With r2SCAN+rVV10, we obtain for rhombohedral AgNb3VS8 in R3m a bulk modulus of 57 GPa.
With DFT-HSE06, we obtain for triclinic Ce4Ga2O4S5 in P1 a calculated least direct gap of 0.27 eV.
Calculations on tetragonal Zr2CoH5 in P4/ncc with DFT-r2SCAN yield a volume of 8 Å³ per atom. As measured, it has a volume of 8.40 Å³/atom (diffraction).
With r2SCAN+rVV10 shifted to the HSE06 gap, we obtain for Fr5KH6 in C2/m a refractive index at long wavelengths of 1.79, an electronic permittivity of 3.19, a refractive index at 589 nm of 1.87, a birefringence at long wavelengths of 0.001, a birefringence at 589 nm of 0.002 and a Abbe number of 10.
Calculations on Ca4LaZn5 in P4/mmm with DFT-r2SCAN yield a mean spins with what they induce (La) of 0.22 μB.
Calculations on Y4Rh2Au in R-3m with DFT-r2SCAN yield a nearest neighbours (Y–Rh) of 2.92 Å and a nearest neighbours (Y–Au) of 3.02 Å.
Calculations on Ag2MnF8 in C2/m with r2SCAN+U shifted to the HSE06 gap yield a refractive index at 589 nm (along b) of 1.95, a refractive index at 589 nm (at 43° from a) of 2.03 and a refractive index at 589 nm (at 38° from c) of 2.23.
Calculations on orthorhombic Ba5Sb2O10 in Cmc2_1 with DFT-r2SCAN yield a mean Bader basin volume (Ba) of 24.2 Å³, a mean Bader basin volume (Sb) of 9.1 Å³ and a mean Bader basin volume (O) of 15.3 Å³.
With DFT-r2SCAN, we obtain for monoclinic La3Pt4Al2 in C2/m an electrons per atom (filled shells, Al 3p) of 2.0 and a band centre from the Fermi level (filled shells, Al 3p) of -3.25 eV.
Calculations on cubic BaPtIn in P2_13 with DFT-r2SCAN yield a mean Bader basin volume (Ba) of 30.3 Å³, a mean Bader basin volume (Pt) of 34.6 Å³ and a mean Bader basin volume (In) of 28.9 Å³.
With DFT-r2SCAN, we obtain for K2BiMoO4(PO4) in Ibca an electrons per atom (filled shells, Mo 4d) of 3.5, a band centre from the valence band top (filled shells, Mo 4d) of -3.73 eV, an electrons per atom (filled shells, P 3p) of 1.0, a band centre from the valence band top (filled shells, P 3p) of -4.78 eV, an electrons per atom (filled shells, O 2p) of 4.9 and a band centre from the valence band top (filled shells, O 2p) of -2.29 eV.
With r2SCAN+U, we obtain for KLi2CeI6 in R3 a volume of 39 Å³ per atom.
With r2SCAN+rVV10, we obtain for In12Sn2Bi7 in P-6 a mean Bader basin volume (In) of 27.1 Å³, a mean Bader basin volume (Sn) of 26.4 Å³ and a mean Bader basin volume (Bi) of 32.5 Å³.
Calculations on monoclinic InTi5S8 in C2/m with DFT-r2SCAN yield a band centre from the Fermi level (filled shells, S 3p) of -4.13 eV.
With DFT-HSE06, we obtain for monoclinic Ca2NiPoO6 in P2_1/c a calculated band gap of 2.0 eV.
With DFT-r2SCAN, we obtain for ZrCuAgZn in F-43m an interband ε2 (0.5 eV) of 28, an interband ε2 (0.75 eV) of 36, an interband ε2 (1 eV) of 31, an interband ε2 (1.25 eV) of 24, an interband ε2 (1.5 eV) of 20 and an interband ε2 (2 eV) of 12.